First-principles data

At the r2SCAN meta-GGA level, the (010) surface of MnMoN2 [Pbcm] shows a surface formation energy of 2.26 J/m^2.

At the phonons at Γ and the response to a field (r2SCAN) level, MgCN$_{2}$ [R$\bar{3}$m] (temperature: 900, bands: hse06, carriers: holes, doping: 19) shows a zero-frequency dielectric constant ε(0) given to AMSET of 8.1 and an effective energy of the polar optical phonons of 65 meV.

In the lab, Y2Si2O7 (C2/m) shows a thermal conductivity of 5.4 W/(m K) (295 K). According to Boltzmann equation in r2SCAN, beta-Y2Si2O7 [C2/m] has a proportion of κ$_{L}$ due to wave-like phonon tunnelling at 300 K (Boltzmann equation, r2SCAN) of 3.61 %, a ratio of maximum to minimum directional lattice thermal conductivity at 300 K from the Boltzmann transport equation with the r2SCAN functional of 1.68, a lattice thermal conductivity along the least conductive direction at 300 K (BTE, r2SCAN) of 6.04 W m-1 K-1, an average relative linewidth ⟨Γ/ω⟩ at 300 K from the r2SCAN phonon Boltzmann equation of 1.72 %, a directionally averaged lattice thermal conductivity κ$_{L}$ at 300 K from the r2SCAN phonon BTE of 8.04 W m-1 K-1 and an average lattice thermal conductivity at 300 K for a grain size of 20 nm (r2SCAN) of 3.59 W m-1 K-1.

At the DD-r2SCANH with spin-orbit coupling level, BiIrSe [P213] shows a calculated E$_{g}$ of 0.84 eV.

At the HSE06 hybrid DFT level, perovskite TlCrO$_{3}$ shows a strongest IR peak position in HSE06 of 425 cm^-1, an IR intensity of the strongest mode (HSE06) of 849 km/mol per formula unit, a total IR intensity per unit volume (HSE06) of 79.66 km/mol per Å³, a strongest IR line intensity normalized to the sum of all IR intensities, calculated with HSE06 of 19 % and a frequency of the highest optical mode at Γ calculated with the HSE06 hybrid functional, neglecting LO–TO splitting of 667 cm^-1.

At the r2SCAN meta-GGA level, Mn$_{5}$Fe [Cmmm] shows a shear modulus of elasticity of 57 GPa and a Young's modulus of 139 GPa.

According to r2SCAN+rVV10, Ba3BiBO3 [P63/mmc] has a theoretical density of 5.67 g/cm^3, an E$_{compound}$ − E$_{competing}$ phases of -42 meV/atom and an E$_{coh}$ of 5.54 eV/atom.

In experiments on Ga3AlN4 (alloy, P63mc), the band gap is 3.95 eV (film, 106 nm, 300 K, spectroscopic ellipsometry). At the r2SCAN meta-GGA level, Ga3AlN4 [Pmn21] shows a calculated lowest direct bandgap of 2.99 eV.

According to r2SCAN meta-GGA, Na$_{3}$MgTl$_{4}$ [I4/mmm] has a V/N of 26.1 Å³ per atom.

At the r2SCAN meta-GGA level, the ordered MgGeAs$_{0.5}$P$_{1.5}$ (100) surface [C2] shows a surface formation energy of 0.89 J/m^2.

At the r2SCANh level, CaAl$_{2}$S$_{4}$ [Fddd] shows a high-frequency relative permittivity of 4.41, a minimum optical phonon frequency at q = 0 of 69 cm^-1 and a highest Γ-point phonon frequency including LO–TO splitting of 536 cm^-1.

At the r2SCAN meta-GGA level, Lu$_{5}$Se$_{4}$ [R$\bar{3}$m] shows a bulk modulus B$_{0}$ of 78 GPa.

At the r2SCAN+rVV10 level, the (10-1) surface of Tb3As2S [C2/m] shows a surface formation energy of 0.90 J/m^2.

At the r2SCAN meta-GGA level, CdPt$_{3}$O$_{6}$ [Cmmm] shows a phononic thermal conductivity κ$_{ph}$ parallel to the crystallographic a axis at 300 K from the BTE at the r2SCAN level of 39.71 W m-1 K-1, a component of the lattice thermal conductivity tensor along b at 300 K (DFT-r2SCAN, BTE) of 33.21 W m-1 K-1, a c-axis κ$_{lat}$ at 300 K from first-principles Boltzmann transport (r²SCAN) of 52.10 W m-1 K-1, a phonon mean free path at which the normalized cumulative κ$_{L}$ reaches 0.5 (BTE with r2SCAN, T = 300 K) of 170.5 nm, a lattice contribution to the thermal conductivity at 300 K (directional average, single isotope per element, r2SCAN + BTE) of 42.77 W m-1 K-1 and a r2SCAN BTE 4ph share of heat-carrying phonon scattering at T = 300 K of 5.8 %.

At the r2SCAN+rVV10 level, zinc-blende MgSe [F$\bar{4}$3m] shows a V/N of 26.0 Å³ per atom.

According to r2SCAN with the gap of HSE06, with independent particles, Na$_{4}$Sr$_{2}$TiAs$_{4}$ [Cmc2$_{1}$] has a max. principal optical refractive index extrapolated to zero photon energy of 2.66 and an E$_{0}$ (Wemple-DiDomenico model) of 3.9 eV.

According to DD-r2SCANH with spin-orbit coupling, stannite CuZn$_{2}$InS$_{4}$ [I$\bar{4}$2m] has a calculated E$_{g}$ of 2.31 eV.

At the r2SCAN+rVV10 level, ordered InSb$_{0.75}$P$_{0.25}$ [Pmm2] shows a formation energy per atom of -0.21 eV/atom.

According to r2SCAN+U, Gd$_{3}$Cu$_{4}$P$_{4}$O$_{2}$ [I4/mmm] has a bulk modulus B$_{0}$ of 104 GPa.

At the DFT (PBEsol) level, Zr9TiIn2 [Pmmm] shows a shear modulus of elasticity of 35 GPa and a Young's modulus of 95 GPa.

According to strained cells' stresses (r2SCAN), AgCuAl$_{2}$S$_{4}$ [I$\bar{4}$] (temperature: 600, bands: hse06, carriers: holes, doping: 19) has an input longitudinal modulus for the AMSET calculation of 117 GPa.

According to HSE06 hybrid DFT, Sr$_{2}$Ca(PO$_{4}$)$_{2}$ [R$\bar{3}$m] has a calculated E$_{g}$ of 7.36 eV.

According to Boltzmann equation in the hybrid HSE06, with Zn's mass set to 111, ZnBeTe$_{2}$ [I$\bar{4}$2d] (temperature: 300, mass of: Zn, mass: 111.0) has a direction-averaged lattice thermal conductivity κ$_{lat}$ at 300 K from the HSE06 phonon BTE with one element's atomic mass altered of 10.96 W m-1 K-1, a lattice thermal conductivity along the most conductive direction at 300 K from the Boltzmann transport equation (HSE06, atomic mass of one element changed) of 11.15 W m-1 K-1, a lowest directional κ$_{L}$ at 300 K from the HSE06 phonon Boltzmann transport equation with one element's mass modified of 10.59 W m-1 K-1, a HSE06 BTE anisotropy factor of κ$_{lat}$ (max/min over directions) at T = 300 K with the mass of one atomic species changed of 1.05, an isotopically pure κ$_{lat}$ at 300 K (orientational average, phonon BTE, HSE06, mass substitution on one element) of 11.57 W m-1 K-1 and a mean relative phonon linewidth at 300 K (BTE, HSE06, one element's mass changed) of 0.57 %.

At the r2SCAN meta-GGA level, HfCu$_{4}$Cd [F$\bar{4}$3m] shows a formation energy per atom of -0.16 eV/atom.